Within r2SCAN, BiMg2O4 [Fd-3m] (no spin) is found to have a ρ of 6.20 g/cm³, a cohesive energy per atom of 4.55 eV per atom and a D(EF) of 0.359 per eV per atom.
Within HSE06, Bi₄Te₃S₃ [R3m] is found to have a computed minimum direct energy gap of 0.62 eV and a computed band gap including spin-orbit coupling of 0.11 eV. Experiment gives Bi2Te1.5S1.5 (alloy, R-3m) a band gap of 0.2 eV (ARPES at 10-80 K).
Within r2SCAN, the (0 0 1) surface plane of Ca₄Cu₃Al [Pmm2] is found to have a surface energy per unit area of 0.50 J m-2.
ZnBeTe₂ [P4̄m2] (no spin) was studied in HSEsol, where its computed minimum direct energy gap equals 2.68 eV and its ρ equals 5.51 g/cm³.
Ga3SiCN3 [Pm] was studied in G0W0 from r²SCAN, where its offset of the lowest direct bandgap above the fundamental bandgap in one-shot GW before excitonic corrections equals 0.00 eV.
The (0 0 1) surface plane of cesium ruthenate [Pnma] was studied in r2SCAN, where its surface energy per unit area equals 0.20 J m-2.
The (1 0 1̄) surface plane of NaSbP₂S₆ [P2₁] was studied in r²SCAN+rVV10, where its valence band maximum below the vacuum level equals 6.33 eV.
Within r2SCAN, Rh₆Ga₁₉ [C2/m] is found to have a magnetization M of 0.00 μB per atom.